Simulation summary

crystal & symmetry & system & method & remark & volume [Å³ per atom] & observed \\
\hline
C$_2$I$_4$ & P2$_1$/c & 2 GPa & r2SCAN+D3(BJ) & - & 28.8 & - \\
cubic BaTiO3 & Pm-3m & at 8 GPa & DFT-LDA & - & 11.8 & BaTiO3 (Pm-3m) at ambient pressure: volume 13.14 Å³/atom (298 K, diffraction) \\
Ti-Nb-Mo-Co compound TiNbMoCo & Imm2 & - & hybrid DFT (HSE06) & doubtful: the cells may be in different spin or electronic states, so their differences needn't come from the stated change & 14.9 & - \\
strontium silver silicide (SrAg$_2$Si$_2$) & I4/mmm & -2% isotropic strain within the (001) plane & DFT (PBEsol) & - & 19.1 & unstrained SrAg2Si2 (I4/mmm): volume 20.11 Å³/atom (diffraction) \\
vanadium chromium germanide (V$_6$CrGe) & Pm$\bar{3}$ & uniaxial [001] strain of +1.2% & DFT (r2SCAN) & - & 13.1 & - \\
dimorphite (tetraarsenic trisulfide) & - & +1% isotropic strain within the (001) plane & r2SCAN+D3(BJ) & - & 26.6 & unstrained As4S3 (Pnma): volume 26.28 Å³/atom (diffraction) \\
CaCoNi2Ga4 & R-3m & - & MACE-MPA-0 (machine-learned potential) & - & 15.9 & - \\
HgN$_4$H$_8$Cl$_2$ & C2/m & - & DFT (PBEsol) & - & 10.2 & - \\
strontium copper oxide (SrCu$_2$O$_2$) & I4$_1$/amd & uniaxial [110] strain of +2.25% & rigid-ion Morse (force field) & doubtful: it relaxed to a cell whose proportions differ from the given one's by over 8% & 13.8 & - \\
C$_{10}$H$_{24}$N$_2$NiO$_6$ & C2 & 2 GPa & rVV10 & - & 7.7 & C10H24N2NiO6 (C2) at ambient pressure: volume 8.98 Å³/atom (293 K, diffraction) \\
Mg2SnS2Te & P3m1 & - & DFT (PBEsol) & - & 22.1 & - \\
cesium sodium arsenide (CsNa$_2$As) & Fm$\bar{3}$m & - & r2SCAN0 & - & 28.1 & - \\
CH$_7$Ga$_3$O & P$\bar{1}$ & -3.6% isotropic strain within the (010) plane & rVV10 & - & 14.4 & - \\
Mg-Ru-Ga compound MgRuGa & Amm2 & - & hybrid DFT (HSE06) & - & 14.7 & - \\
Mn3ZnSeTe3 & P3m1 & - & MS2 & - & 29.1 & - \\
Pu2Pt2Sn & P4/mbm & - & PET-OMat-S (machine-learned potential) & - & 22.6 & - \\
Co-Ag-Ni-Al compound Co$_2$AgNi$_2$Al$_5$ & Amm2 & - & DFT (PBEsol) & - & 12.4 & - \\
B1 lanthanum nitride & - & - & hybrid DFT (HSE06) & - & 18.4 & volume 18.30 Å³/atom (diffraction) \\
zirconium tantalum carbide (ZrTa$_2$C$_3$) & I4/mmm & uniaxial [100] strain of +1.2% & DFT (r2SCAN) & - & 11.8 & - \\
CdCl2-type cobalt chloride & - & - & optB88-vdW & - & 20.5 & volume 21.09 Å³/atom (diffraction) \\
AgLuTe2 & R-3m & - & DFT (PBEsol) & - & 27.0 & - \\
calcium hafnium nitride (CaHfN$_2$) & Pmmn & - & PET-OMat-S (machine-learned potential) & - & 15.9 & - \\
hafnium triselenide (HfSe$_3$) & P2$_1$/m & uniaxial [010] strain of -0.75% & rev-vdW-DF2 & - & 23.3 & - \\
NiBiO4 & I41md & - & DFT (PBEsol) & - & 11.6 & - \\